DFT results

crystal  symmetry  case  functional  result  measured
BaPbCl6  R-3m  -  PBEsol  volumetric mass density 4.110 g/cc; average nearest-neighbour interatomic distance 2.640 Å; unit-cell edge length a 9.577 Å; unit-cell parameter c 8.505 Å; average distance from the Cl site to its first coordination shell 2.542 Å  -
HfV$_{2}$W$_{3}$  Cmmm, no. 65  -  LDA  volumetric mass density 15.22 g/cc; average nearest-neighbour interatomic distance 2.590 Å; unit-cell edge length a 3.091 Å; b 4.515 Å; unit-cell parameter c 13.00 Å; average distance from the Hf site to its 14 nearest neighbors 2.981 Å  -
orthorhombic GeS$_{2}$  Fdd2, no. 43  -  PBE+D3(BJ)  volumetric mass density 3.018 g/cc; average nearest-neighbour interatomic distance 2.234 Å; unit-cell edge length a 11.78 Å; b 22.50 Å; unit-cell parameter c 6.815 Å; minimum nearest-neighbour distance for Ge 2.228 Å  density 3.01 g/cm³ (orthorhombic), a = 11.66, b = 22.34, c = 6.86 Å (diffraction, on the paper's own axes)
ZrHfN$_{2}$  P4/mmm, no. 123  -  PBEsol  volumetric mass density 10.69 g/cc; average nearest-neighbour interatomic distance 2.260 Å; unit-cell edge length a 3.197 Å; unit-cell parameter c 4.526 Å; average distance from the Hf site to its 6 nearest neighbors 2.261 Å  -
MgFeF4  Cmmm  -  PBEsol  volumetric mass density 3.777 g/cc; average nearest-neighbour interatomic distance 1.994 Å; unit-cell edge length a 6.672 Å; b 6.801 Å; unit-cell parameter c 3.026 Å; average distance from the Fe site to its 6 nearest neighbors 2.064 Å  -
InGa$_{2}$Bi$_{3}$  P3m1, no. 156  -  PBEsol  volumetric mass density 7.223 g/cc; average nearest-neighbour interatomic distance 2.768 Å; unit-cell edge length a 4.560 Å; unit-cell parameter c 11.25 Å; average distance from the Bi site to its 4 nearest neighbors 2.801 Å  -
MgZn$_{2}$O$_{3}$  P3m1, no. 156  P3m1 atomic arrangement with 33% mixed pairs  PBE  volumetric mass density 4.560 g/cc; average nearest-neighbour interatomic distance 1.997 Å; unit-cell edge length a 3.295 Å; unit-cell parameter c 15.73 Å  -
La$_{2}$In$_{2}$N$_{3}$F$_{3}$  Pm, no. 6  -  r2SCAN  volumetric mass density 6.234 g/cc; average nearest-neighbour interatomic distance 2.220 Å; unit-cell edge length a 5.690 Å; b 3.735 Å; unit-cell parameter c 7.604 Å; β (conventional cell) 91.63 °  -
Hg2SSe  P3m1  -  PBEsol  volumetric mass density 7.802 g/cc; average nearest-neighbour interatomic distance 2.590 Å; unit-cell edge length a 4.253 Å; average distance from the Hg site to its 4 nearest neighbors 2.607 Å  -
Al$_{6}$N$_{5}$P  P3m1, no. 156  -  r2SCAN  volumetric mass density 3.108 g/cc; average nearest-neighbour interatomic distance 1.926 Å; unit-cell edge length a 3.207 Å; unit-cell parameter c 15.77 Å; average distance from the Al site to its first coordination shell 1.923 Å  -
Mg$_{2}$CdZnS$_{4}$  P4mm, no. 99  -  PBE  volumetric mass density 3.995 g/cc; average nearest-neighbour interatomic distance 2.580 Å; unit-cell edge length a 3.733 Å; unit-cell parameter c 10.58 Å; average distance from the S site to its first coordination shell 2.639 Å  -
GaVO$_{4}$  Cmmm, no. 65  -  PBEsol  volumetric mass density 5.188 g/cc; average nearest-neighbour interatomic distance 1.875 Å; unit-cell edge length a 6.288 Å; b 6.586 Å; unit-cell parameter c 2.854 Å; average distance from the Ga site to its 6 nearest neighbors 1.971 Å  -